Crystal; Space group; Theory; Remark; E_form [eV per atom]; experiment
tetragonal Fr2PbCl4; #139; HSE06; -; -1.72; -
trigonal Ge4Si3C; #156; PET-OMAD-S (machine-learned potential); -; 0.30; -
hexagonal SnBeSeTe; #186; rVV10; -; -0.28; -
orthorhombic La4Se3S3; #26; HSE06; -; -2.36; -
rhombohedral GaPbS; #166; SevenNet-l3i5 (machine-learned potential); doubtful: it includes the strain energy of another functional's geometry; -0.31; -
AlZrTa; Cmme; WC; doubtful: it includes the strain energy of another functional's geometry; -0.04; -
orthorhombic Pt3S; #63; HSE06; -; -0.11; -
hexagonal TiMoCAs; #187; PBEsol; -; -0.66; -
cubic PtFe2; #225; PBEsol; -; 0.47; -
MgAg2GeSSe3; Cm; BLYP; -; -0.54; -
tetragonal ScAu4; #87; BEEF-vdW; -; -0.51; formation enthalpy -286.5 kJ/mol, or -0.5939 eV/atom (high-temperature direct synthesis calorimetry)
tetragonal SrGeP2; #122; SevenNet-0 (machine-learned potential); -; -0.58; -
rhombohedral CdSnGe2O6; #146; MACE-MPA-0 (machine-learned potential); doubtful: it includes the strain energy of another functional's geometry; -1.55; -
triclinic InBi2AsTa4O16; #1; rVV10; doubtful: it includes the strain energy of another functional's geometry; -2.42; -
orthorhombic In3AlP3As; #25; vdW-DF3-opt1; -; -0.29; -
cubic MgNiPtZn; #216; SCAN; doubtful: a missing or small moment may come from starting with too little spin, or none; -0.55; -
titanite-type CaGe2O5; #15; r2SCAN+D3(BJ)-ATM; -; -2.32; -
tetragonal Rh2AgZn3; #123; AM05; -; -0.31; -
tetragonal LaTa2Ir2; #139; HSE06; -; -0.73; -
orthorhombic BaCaZnBi2; #36; r2SCAN+D3(BJ)-ATM+SOC; doubtful: it includes the strain energy of another functional's geometry; -0.87; -
AuSnSb2; Cmmm; RPA@r2SCAN; doubtful: it includes the strain energy of another functional's geometry; 0.02; -
tetragonal ScAu4Zn3; #123; AM05; -; -0.42; -
monoclinic AlWN3; #11; PET-MAD-S 1.6 (machine-learned potential); -; -0.72; -
trigonal LiCdBiF6; #143; HSE06; doubtful: it includes the strain energy of another functional's geometry; -2.52; -